compound	symmetry	case	measured	theory	remark	result
BaMgBiH	P3m1, trigonal	-	-	r2SCAN+rVV10	-	nearest neighbours (Mg–H) 1.90 Å; nearest neighbours (Ba–H) 2.81 Å; nearest neighbours (Mg–Bi) 2.84 Å
Ba2PdH4	Pnma, orthorhombic	-	-	r2SCAN	-	volume 16.9 Å³ per atom
TiPt5Sb	P4/mmm	-	-	r2SCAN	-	plasma frequency 3.22 eV; rms Fermi velocity 2.95 ×10⁵ m/s; resistivity times mean free path 16.2 ×10⁻¹⁶ Ω m²; lowest plasma frequency 3.16 eV; highest plasma frequency 3.24 eV; resistivity times mean free path along best axis 16.1 ×10⁻¹⁶ Ω m²
CaZn2Br6·6H2O	C2/m, monoclinic	-	-	r2SCAN+rVV10	-	mean Bader charge (Ca) 1.70 e; mean Bader charge (Zn) 1.03 e; mean Bader charge (O) -1.24 e; mean Bader charge (H) 0.61 e; mean Bader charge (Br) -0.60 e
Zr4GaGe	P4/mcc, tetragonal	-	-	r2SCAN	-	volume 20.2 Å³ per atom
Ca(HSeO4)2·H2O	P21/c, monoclinic	-	-	r2SCAN+rVV10	-	elastic constant (C44) 20.5 GPa; elastic constant (C55) 29.0 GPa; elastic constant (C66) 16.8 GPa; elastic constant (C15) 4.9 GPa; elastic constant (C25) 1.8 GPa; elastic constant (C35) 0.9 GPa
Ba2Pd2Sb	C2/c, monoclinic	-	-	r2SCAN+rVV10	-	volume 27.1 Å³ per atom
Li2NiNpO6	P1, triclinic	-	-	r2SCAN+U	-	energy of formation -2.14 eV per atom
InNbF6	R-3m, rhombohedral	-	-	r2SCAN	-	energy above hull 46 meV/atom; cohesive energy 4.75 eV/atom; density 3.86 g/cm³
Zr2N	P42/mnm, tetragonal	-	-	HSE06	-	calculated band gap 0.00 eV
GdNi4P2	P42/mnm, tetragonal	-	-	r2SCAN	-	nearest neighbours (Ni–P) 2.30 Å; nearest neighbours (Gd–P) 2.80 Å
LaPd4Te2	P42/mnm	-	-	r2SCAN	-	nearest neighbours (Pd–Te) 2.70 Å; nearest neighbours (La–Te) 3.23 Å
CaPd6Bi	P4/mmm, tetragonal	-	-	r2SCAN	-	energy of formation -0.40 eV per atom
C7H6O2S5	P21, monoclinic	-	-	r2SCAN+rVV10	-	mean Bader charge (C) 0.08 e; mean Bader charge (H) 0.08 e; mean Bader charge (O) -1.10 e; mean Bader charge (S) 0.24 e
Sr5Co	Pnma, orthorhombic	-	-	r2SCAN	-	nearest neighbours (Sr–Co) 3.19 Å
SrMgZnIn2	I4mm	-	-	r2SCAN	-	field gradient Vzz (Sr) 2.08 ×10²¹ V/m²; field gradient's asymmetry (Sr) 0.00; quadrupole coupling size (Sr) 15.3 MHz; highest NQR line (Sr) 2.55 MHz; field gradient Vzz (Mg) -1.05 ×10²¹ V/m²; field gradient's asymmetry (Mg) 0.00
CaY2In2	P4/mbm, tetragonal	-	-	r2SCAN	-	states at the Fermi level per eV per atom of its element (Ca 3d) 0.32; states at the Fermi level per eV per atom of its element (Y 4d) 0.80; states at the Fermi level per eV per atom of its element (In 5s) 0.011; states at the Fermi level per eV per atom of its element (In 5p) 0.31
Ba5Sr2Ag	Pbam	-	-	r2SCAN	-	mean Bader basin volume (Ba) 57.5 Å³; mean Bader basin volume (Sr) 51.6 Å³; mean Bader basin volume (Ag) 54.2 Å³
Zr2CoGa3	P63/mmc, hexagonal	-	-	r2SCAN	-	interband ε2 (3 eV) 17; interband ε2 (5 eV) 14
C10H10CdCl4N2	C2/c, monoclinic	-	volume = 11.73 Å³/atom (173 K, diffraction)	r2SCAN+rVV10	-	volume 11.5 Å³ per atom
Y2Ni6B	R-3m, rhombohedral	-	-	r2SCAN	-	volume 13.0 Å³ per atom
RaPbF6	R-3	-	-	r2SCAN+SOC	-	valence spin splitting 0.00 meV; valence spin splitting coefficient α 0.00 eV Å; conduction spin splitting 0.00 meV; conduction spin splitting coefficient α 0.00 eV Å
Hf2Ta2Pd	I4/mmm	-	-	r2SCAN	metallic, and in good metals electrons carry most of the heat	bulk over shear modulus 2.58; longitudinal sound speed 4.10 km/s; transverse sound speed 2.07 km/s; mean sound speed 2.32 km/s; Debye temperature 261 K; minimum lattice thermal conductivity 0.65 W/(m K)
Ni2PtUO8	Cmmm	-	-	r2SCAN+U	-	states at the Fermi level per eV per atom of its element (Ni 3d) 0.12; states at the Fermi level per eV per atom of its element (Pt 5d) 0.26; states at the Fermi level per eV per atom of its element (U 6d) 0.006; states at the Fermi level per eV per atom of its element (U 5f) 0.083; states at the Fermi level per eV per atom of its element (O 2p) 0.14
FeN	Pmmn, orthorhombic	-	-	r2SCAN	-	nearest neighbours (Fe–N) 1.90 Å
Ba2Cu2In	C2/c, monoclinic	-	-	r2SCAN	-	volume 28.3 Å³ per atom
Ag4SbSe	P4/mmm, tetragonal	121Sb Mössbauer spectrum	-	r2SCAN	-	isomer shift against InSb (Sb) 0.00 mm/s; quadrupole coupling (Sb) 3.65 mm/s; field gradient Vzz (Sb) -8.33 ×10²¹ V/m²; field gradient's asymmetry (Sb) 0.00
Y2RhPt3Al4	P-4m2, tetragonal	-	-	r2SCAN	-	width of hyperbolic range 0.00 eV; mean interband ε2 from 800 to 2500 nm 36
monoclinic double perovskite Sr2GdTaO6	-	-	-	r2SCAN	-	mean Bader charge (Sr) 1.62 e; mean Bader charge (Gd) 2.12 e; mean Bader charge (Ta) 3.01 e; mean Bader charge (O) -1.39 e
K2DyBiS4	P2/m, monoclinic	-	-	r2SCAN+rVV10	-	distance to the next valence band 0.51 eV
Cs3LiU2Se6	C2/m, monoclinic	-	-	r2SCAN+rVV10	-	site moments (U) 2.05 μB
FrRa2Ni2F9	R3m, rhombohedral	-	-	r2SCAN+U shifted to the HSE06 gap	-	refractive index at long wavelengths 1.61; electronic permittivity 2.61; refractive index at 589 nm 1.63; birefringence at long wavelengths 0.005; birefringence at 589 nm 0.005; Abbe number 78